{"compound": "RuCo4Ni5", "space_group": "#156", "method": "DFT (PBEsol)", "average DOS within approximately ±0.2 eV of the Fermi level [states/eV per atom]": 1.296, "spin polarization ratio near the Fermi energy [%]": -58.97, "maximum site-projected spin moment [μ_B]": 1.731}
{"compound": "C4H6AuF6N2P", "space_group": "#205", "system": "uniaxially strained by +1% along [110]", "method": "r2SCAN+D3(BJ)", "cell volume per atom [A^3/atom]": 11.3, "expt.": "unstrained C4H6AuF6N2P (Pa-3): volume = 11.80 Å³/atom (90 K, diffraction)"}
{"compound": "C2N2Te", "space_group": "#64", "system": "external pressure of 4.5 GPa", "method": "rVV10", "m_h* (harmonic average over directions) [m_0]": 0.762}
{"compound": "CuAlSTe", "space_group": "#40", "method": "B1WC", "calculated energy band gap [eV]": 0.66}
{"compound": "Sc4PSeS2", "space_group": "Imma", "system": "Imma order with 46% unlike pairs", "method": "r2SCAN meta-GGA", "calculated energy band gap [eV]": 0.00}
{"compound": "YSc4N5", "space_group": "#166", "system": "uniaxially strained by +2% along [1-100]", "method": "DFT (PBEsol)", "calculated energy band gap [eV]": 0.00}
{"compound": "PCl2", "space_group": "#2", "method": "rev-vdW-DF2", "enthalpy of formation [eV/atom]": -0.70}
{"compound": "CuAlSiO4", "space_group": "I-4", "method": "DFT (PBEsol)", "remark": "doubtful", "total (electronic + ionic) dielectric constant": 7.3}
{"compound": "YHf2Al4", "space_group": "#139", "method": "DFT (PBEsol)", "enthalpy of formation [eV/atom]": -0.40}
{"compound": "Fe2Au6Li", "space_group": "#12", "method": "r2SCAN+SOC", "average DOS within approximately ±0.2 eV of the Fermi level [states/eV per atom]": 0.528, "maximum site-projected spin moment [μ_B]": 3.284, "largest absolute orbital contribution to an atom's magnetic moment [μ_B]": 0.026}
{"compound": "PbHgZnTe3", "space_group": "#107", "method": "PET-MAD-S 1.6 (machine-learned potential)", "remark": "without LO-TO splitting", "highest Γ-point phonon frequency [cm-1]": 139}
{"compound": "orthorhombic AgCNS", "system": "+2% (001) biaxial strain", "method": "DFT (PBEsol)", "effective mass of electrons [m_0]": 0.66}
{"compound": "MoTe2", "space_group": "P-6m2", "system": "at 2 GPa", "method": "AK13", "optical transition energy (median) [eV]": 3.150}
{"compound": "ordered MoAs0.5P0.5", "space_group": "#25", "method": "MACE-MPA-0 (machine-learned potential)", "cell volume per atom [A^3/atom]": 15.1}
{"compound": "ordered Zn1.5Cd0.5GaNO2", "space_group": "#1", "system": "uniaxially strained by -0.75% along [100]", "method": "PET-MAD-S 1.6 (machine-learned potential)", "strain-induced change in total energy [meV/atom]": 0.436, "uniaxial stress (+ tensile, − compressive) [GPa]": -1.485}
{"compound": "MgGaF5", "space_group": "P-1", "method": "r2SCANh", "calculated smallest valence-to-conduction band gap at the same k-point [eV]": 6.582}
{"compound": "Na2H11PO8", "space_group": "#31", "system": "uniaxially strained by +3% along [100]", "method": "r2SCAN+D3(BJ)", "strain-induced change in total energy [meV/atom]": 1.085, "uniaxial stress (+ tensile, − compressive) [GPa]": 1.258}
{"compound": "RhPbS", "space_group": "P21/c", "method": "PET-MAD-S 1.6 (machine-learned potential)", "VRH shear modulus G [GPa]": 50.64, "Hill-averaged Young's modulus [GPa]": 129.9, "Poisson's ratio (Voigt–Reuss–Hill average)": 0.283, "polycrystalline longitudinal sound velocity [km/s]": 4.203, "speed of sound (shear waves, polycrystal) [km/s]": 2.312, "Debye temperature (elastic) [K]": 282.7}
{"compound": "Sr2CdSb2", "space_group": "Cmc21", "system": "on the lattice of Ba2CdSb2", "method": "HSE06 hybrid DFT", "average nearest-neighbor distance [angstrom]": 3.146, "mean first-shell distance at the Sr site [angstrom]": 3.514}
{"compound": "Nb8Cr", "space_group": "I4/mmm", "method": "DFT (PBEsol)", "average DOS within approximately ±0.2 eV of the Fermi level [states/eV per atom]": 1.360}
{"compound": "Ga4Al3Sb4As3", "space_group": "Imm2", "method": "DFT (PBEsol)", "cell volume per atom [A^3/atom]": 26.2}
{"compound": "Cu2Al3", "space_group": "#164", "system": "uniaxially strained by +1.6% along [1-100]", "method": "MGGAC", "average DOS within approximately ±0.2 eV of the Fermi level [states/eV per atom]": 0.212}
{"compound": "IrPtNi3Al5", "space_group": "#99", "method": "TASK", "calculated energy band gap [eV]": 0.00}
{"compound": "Mg6SSe2Te3", "space_group": "#6", "method": "r2SCAN meta-GGA", "remark": "doubtful: it includes the strain energy of another functional's geometry", "enthalpy of formation [eV/atom]": -1.27}